DFT results

[r2SCAN+rVV10] ErScBi2 in P-3m1, #164: shear modulus = 39 GPa, Young's modulus = 97 GPa
[r2SCAN+rVV10] CsTcO4 in Pnma: volume = 19.1 Å³ per atom
[r2SCAN meta-GGA] HoAuO2 in P63/mmc, #194 (remark: with spin-orbit coupling): energy above competing phases = 74 meV/atom
[HSE06 hybrid DFT] V2O5 in P1, #1: calculated band gap = 2.67 eV; vs experiment: V2O5 (Pmmn): optical gap 2.31 eV (powder, diffuse reflectance)
[r2SCAN+rVV10] Li2AgSb in F-43m, #216: density = 5.66 g/cm³, energy above competing phases = 1 meV/atom, cohesive energy = 2.79 eV/atom
[DFT (PBEsol)] Ba2MgPt2Cu in P-4m2, #115: magnetic moment = 0.00 μB per atom
[DFT (PBEsol)] PbCu2O2 in C2/c: calculated least direct gap = 0.72 eV; vs experiment: band gap 1.7 eV (powder, optical measurement)
[r2SCAN+rVV10] Li2BeGeSe4 in I-4, #82: bulk modulus = 44 GPa
[HSE06 hybrid DFT] Y2AuAlO5 in P31m, #157: calculated least direct gap = 3.79 eV
[DD-RSH-CAM with spin-orbit coupling] BaAl2O4 in P63/mcm, #193: calculated band gap = 8.04 eV; vs experiment: BaAl2O4 (P63): optical gap 6.5 eV (roughly, at 10 K, by ultraviolet excitation spectroscopy, on a powder)
[r2SCAN+U+rVV10] T′-Pr2CuO4(105) surface in I4/mmm, #139 (remark: may be polar): surface energy = 1.35 J/m²
[r2SCAN+rVV10] Sc5ZrN4(001) surface in P2/m, #10: work function = 4.59 eV
[band alignment in G0W0 (on r2SCAN's bands)] BaSrSi2N4(010) surface in Cmc21, #36: ionisation energy by G0W0 at the most stable face = 2.95 eV, electron affinity by G0W0 = -1.60 eV
[HSE06 hybrid DFT] MgBe2Te2Se in P3m1, #156: calculated band gap = 2.93 eV
[r2SCAN meta-GGA] PbTe in P63/mmc, #194: electronic permittivity by r2SCAN = 12.48; vs experiment: PbTe (Fm-3m): electronic permittivity 32.8
[r2SCAN meta-GGA] WAl3 in C2, #5: density = 7.18 g/cm³, energy above competing phases = 109 meV/atom, cohesive energy = 4.78 eV/atom, states at Fermi level = 0.24 per eV per atom
[r2SCAN+U] Ni2TiSi2O8 in P21/c: magnetic moment = 0.00 μB per atom
[r2SCAN+rVV10] Cu5In17Se28 in P1, #1, neutral Cu monovacancy: change of the net moment by a vacancy = 0.52 μB
[r2SCAN meta-GGA] Y2MnSi4 in Amm2, #38, neutral Mn monovacancy: change of the net moment by a vacancy = 2.64 μB
[HSE06 hybrid DFT] MgAs2 in I4122, #98: complexity factor of the holes in HSE06 = 1.0, hole mass in HSE06, in the lightest direction = 0.23 mₑ, hole mass in HSE06, in the heaviest direction = 0.69 mₑ, least vertical distance from the holes' band to the next, near its edge, in HSE06 = 0.51 eV, assured complexity factor of the holes in HSE06 = 1.0, assured density-of-states mass of the holes in HSE06 = 0.42 mₑ
[r2SCAN meta-GGA] Al23VTe12S24 in P1, #1 (remark: the magnetic order is undecided): largest atomic moment = 1.73 μB, magnetisation = 0.02 T, lead of parallel spins over the best other order = 0.0 meV per magnetic atom
[r2SCAN meta-GGA] Bi2W2O9 in Cmc21, #36: magnetic moment = 0.00 μB per atom
[r2SCAN meta-GGA] MgMn2Rh4Hg2H in I4/mmm, #139 (remark: the magnetic order is undecided): lead of parallel spins over the best other order = -4 meV per magnetic atom
[r2SCAN meta-GGA] Pb2AlNbO6(211) surface in Fm-3m, #225: surface energy = 0.88 J/m²
[r2SCAN meta-GGA] AuBe5-type UPt5: formation energy = -0.62 eV per atom
[HSE06 hybrid DFT] Ra2CeOsO6 in Fm-3m, #225: calculated least direct gap = 1.27 eV
[r2SCAN meta-GGA] ZrW2B3 in Cmcm, #63: bulk modulus = 293 GPa
[r2SCAN meta-GGA] FeCo4Pt4 in C2/m, #12: density = 14.90 g/cm³, energy above competing phases = 86 meV/atom, cohesive energy = 5.26 eV/atom, states at Fermi level = 0.54 per eV per atom
[r2SCAN+rVV10] Hf2HSe in P4/nmm, #129: formation energy = -0.84 eV per atom
[r2SCAN meta-GGA] Cd3Al7B12 in P31m, #157: volume = 11.3 Å³ per atom
[HSE06 hybrid DFT] Cu2MgIn2S5 in Cm, #8: formation energy = -0.81 eV per atom
[r2SCAN meta-GGA] SrHf8C2N8 in P2/c, #13, He interstitial (remark: in a cell of 38 atoms): binding energy of one added He atom = -0.20 eV, volume that one added He atom takes up = 1.1 Å³